DFT results

At the PET-OMAD-S (machine-learned potential) level, TaVMoC2 in R3m shows a formation energy of -0.47 eV per atom.
At the PBE+U level, Eu4Fe3C6 in R-3m shows a formation energy of 0.63 eV per atom.
At the PET-OMat-S (machine-learned potential) level, RhCo3 in P-6m2 shows a formation energy of 0.04 eV per atom.
At the PET-OMAD-S (machine-learned potential) level, AgInSn in F-43m shows a formation energy of 0.12 eV per atom.
At the r²SCAN level, PdCd3 in Pm-3m (remark: doubtful: it includes the strain energy of another functional's geometry) shows a formation energy of -0.22 eV per atom.
According to LDA, Mo5TiN6 in P-3m1 (remark: doubtful: it includes the strain energy of another functional's geometry) has a formation energy of -0.76 eV per atom.
According to PBEsol, Ga8P5Bi2Sb in R3m has a formation energy of -0.15 eV per atom.
At the MACE-MPA-0 (machine-learned potential) level, BaPSe3 in P2_1/c shows a formation energy of -1.03 eV per atom.
According to PBEsol, InAl3S6 in Cm has a formation energy of -0.93 eV per atom.
According to LDA, gallium(III) phosphide (GaP) in P-6m2 has a formation energy of 0.09 eV per atom. When GaP (F-43m) is measured, the formation enthalpy is -100 kJ/mol (298 K, thermochemical tables).
According to SevenNet-0 (machine-learned potential), Mg6CdSn in P4/mmm has a formation energy of -0.09 eV per atom.
At the SevenNet-l3i5 (machine-learned potential) level, LaZnSbSe in P4/nmm (remark: doubtful: it relaxed to a cell whose proportions differ from the given one's by over 8%) shows a formation energy of -1.04 eV per atom.
At the LDA level, La2MnAlO6 in P4/mmm shows a formation energy of -3.36 eV per atom.
According to PBE, La3Co4Pt2Ge6 in P4mm has a formation energy of -0.69 eV per atom.
At the MACE-MPA-0 (machine-learned potential) level, SnSi3O8 in C2/m shows a formation energy of -2.45 eV per atom.
According to LDA, Pd2In in P63/mmc has a formation energy of -0.50 eV per atom. Experimentally, Pd2In (Pnma) has a formation enthalpy of -181.2 kJ/mol (powder, 320 K, liquid-tin solution calorimetry).